Simulation summary

derived from a Pourbaix diagram (r2SCAN, with tabulated energies of ions and oxides) predicts that NiTeSe (P21/c, No. 14) has a largest driving force per Ni atom to decompose in water at pH 0 from −0.2 to 0.2 V of 0.51 eV.